Simulation summary

## ZnB₃As₃Se in R3m
r2SCAN results
shear modulus G: 79 GPa
Young's modulus: 191 GPa

## germanium telluride in Pnma
r2SCAN+D4 results
shear modulus G: 13 GPa
Young's modulus: 34 GPa
measured: GeTe (R3m): shear modulus = 20 GPa (resonant ultrasound spectroscopy at room temperature); GeTe (rhombohedral, R3m): Young's modulus = 58.5 GPa (ceramic, 300 K, derived from ultrasonic sound velocities)

## Ga₂Ge₃Se in I-4m2
r2SCAN+rVV10 results
shear modulus G: 41 GPa
Young's modulus: 102 GPa

## indium disilicate in Fd-3m
r2SCAN results
shear modulus G: 109 GPa
Young's modulus: 287 GPa

## Sc3Ni2Si7 in Cmmm
PBEsol results
shear modulus G: 66 GPa
Young's modulus: 168 GPa

## MnNiAl₂ in P4/mmm
r2SCAN results
shear modulus G: 84 GPa
Young's modulus: 202 GPa

## LiTiWCo₂As₃ in P3m1
r2SCAN results
shear modulus G: 39 GPa
Young's modulus: 101 GPa

## LiVMoO₆ in R3
r2SCAN+rVV10 results
shear modulus G: 35 GPa
Young's modulus: 93 GPa

## BiHgO₂Cl in Pnma
r2SCAN+rVV10 results
shear modulus G: 10 GPa
Young's modulus: 29 GPa

## ScGa2 in Imma
r2SCAN results
shear modulus G: 56 GPa
Young's modulus: 139 GPa

## Fe3Co2NiSi2 in P-4m2
r2SCAN results
shear modulus G: 96 GPa
Young's modulus: 249 GPa

## Mo4BS8Br3 in P-6
r2SCAN+rVV10 results
shear modulus G: 19 GPa
Young's modulus: 48 GPa

## Mg2RhIrO6 in R3
r2SCAN results
shear modulus G: 86 GPa
Young's modulus: 227 GPa

## GeSbSe in Pnna
r2SCAN+rVV10 results
shear modulus G: 12 GPa
Young's modulus: 31 GPa

## Cu₃GaTe₄ in I-42m
r2SCAN+rVV10 results
shear modulus G: 15 GPa
Young's modulus: 41 GPa

## ZrNb₂SbTe₆ in I4/mmm
r2SCAN+rVV10 results
shear modulus G: 67 GPa
Young's modulus: 163 GPa

## Nb₃VN₄ in P-6m2
r2SCAN results
shear modulus G: 232 GPa
Young's modulus: 563 GPa

## Ca₂Zr₃O₈ in C2/m
r2SCAN results
shear modulus G: 52 GPa
Young's modulus: 136 GPa

## monoclinic Gd₂MoO₆
r2SCAN results
shear modulus G: 55 GPa
Young's modulus: 142 GPa

## Mg15NiO16 in P4/mmm
r2SCAN+U results
shear modulus G: 133 GPa
Young's modulus: 317 GPa

## BeB₂N₂ in P3m1
r2SCAN results
shear modulus G: 218 GPa
Young's modulus: 521 GPa

## Cd4Zn3Be13Te20 in P-4m2
r2SCAN+rVV10 results
shear modulus G: 30 GPa
Young's modulus: 75 GPa

## InMo₃Re₃Se₈ in R3
r2SCAN+rVV10 results
shear modulus G: 39 GPa
Young's modulus: 95 GPa

## VS in P63/mmc
r2SCAN+rVV10 results
shear modulus G: 68 GPa
Young's modulus: 167 GPa